1. TlO3Br [R3m]: r2SCAN CBM effective mass 0.68 m_e
2. SrPtZn(100) surface [P4/nmm], 8.7 Å thick: PBEsol (remark: doubtful) DOS near EF (about ±0.2 eV) 0.364 states/eV per atom
3. Fe3Ge [Pm-3m], (311) surface, 6.5 Å film: EV93 net magnetic moment μ 1.76 Bohr magnetons per atom
4. PbZrO3 [Imma], Cu substituting for Pb, 1 in 8: r2SCAN (remark: doubtful: the moment doesn't fit the electron count, so bands are partly filled on this k-mesh) net spin magnetisation per cell 0.852 Bohr magnetons, maximum local spin moment 0.528 Bohr magnetons
5. Sc2Hf3N4(10-11) surface [P-3m1], 10.8 Å thick: HSE06 DOS near EF (about ±0.2 eV) 0.227 states/eV per atom
6. zincblende mercuric telluride, iodine substituting for tellurium (I_Te), 12.5% I-doped: TM calculated highest occupied to lowest unoccupied eigenvalue gap 0.000 eV
7. VSnS4(001) surface [P21/c], 6.2 Å thick: HSE12 (remark: doubtful: this k-mesh is coarse for a metal) VBM depth below vacuum 6.29 eV
8. Sr2Pb4I5Br7 [Pm]: rVV10 formation energy per atom -1.48 eV per atom
9. TaWCr2 [Fm-3m]: AM05 DOS near EF (about ±0.4 eV) 0.597 states/eV per atom
10. Ge2SSe [Pmc21], 2D sheet, number of layers: 3: PBE0@PBE calculated minimum direct energy gap 2.070 eV; vs expt.: bulk Ge2SSe (alloy, Pnma): smallest direct gap 1.38 eV (polarised absorption and photoreflectance)
11. SrBi2O6 [P-31m], cobalt substituting for bismuth (Co_Bi), 1-in-6 replacement: PBEsol net spin magnetisation per cell 2 Bohr magnetons, maximum local spin moment 1.181 Bohr magnetons
12. SrPdAg4 [F-43m], neutral palladium antisite on the silver site (Pd_Ag), 24-site supercell: r2SCAN DOS near EF (about ±0.4 eV) 0.275 states/eV per atom
13. D019 Ti3In [P63/mmc], Sc substituting for Ti, 1 in 18: r2SCAN DOS near EF (about ±0.4 eV) 1.173 states/eV per atom
14. NbVO5(010) surface [P21/m], 5.5 Å thick: r²SCAN+D3(BJ) surface energy per unit area 0.70 J/m^2
15. ThPt2B2C [I4/mmm], (100) surface, 3.8 Å film: PBEsol electron work function 4.47 eV
16. AgCrTiS4 [P2/m], neutral chromium self-interstitial (Cr_i), 28-site supercell: HSE06 (remark: doubtful) calculated widest gap in the density of states around EF 0.599 eV
17. Ag5ZnIn [P4/mmm], neutral In interstitial, 28-atom cell, from the pure elements: MACE-MPA-0 (machine-learned potential) (remark: doubtful: a label or description may not fit the structure that was computed) ΔEf -0.45 eV
18. Ti3In2, slab model of the (10-11) surface, thickness ≈ 8 Å, indexed as {411} in the underlying cubic cell, Al substituted for the outermost In: LDA electron work function 4.15 eV
19. Ga2Al3BAs6 [Cm], zinc substituting for aluminum (Zn_Al) (site 3 of 3), 1-in-18 replacement: HSE06 calculated widest gap in the density of states around EF 1.182 eV, calculated highest occupied to lowest unoccupied eigenvalue gap 0.000 eV
20. InP (indium(III) phosphide) [P42/mnm], (001) surface, 14.6 Å thick: HISS VBM depth below vacuum 5.77 eV; vs expt.: InP (phase not stated): ionisation energy 5.69 eV (photothreshold)
21. Ti5Se4 [I4/m], tin substituting for titanium (Sn_Ti) (7-fold site), 1-in-15 replacement: OFR2 (remark: doubtful: it includes the strain energy of another functional's geometry) substitutional energy 3.01 eV
22. Ni3Cu(110) surface [P4/mmm], 3.5 Å thick: vdW-DF-cx electron work function 4.85 eV
23. Nb2Ru3Al [P4/mmm], neutral niobium antisite on the ruthenium site (Nb_Ru) (8-fold site), 24-site supercell: HSE06 DOS near EF (about ±0.4 eV) 0.261 states/eV per atom
24. Pd3CuAu4 [Cmmm]: HSE06 (remark: doubtful: it includes the strain energy of another functional's geometry) formation energy referenced to the Cmmm phases of Pd3Cu5 and Pd3Au5 -13.10 meV per atom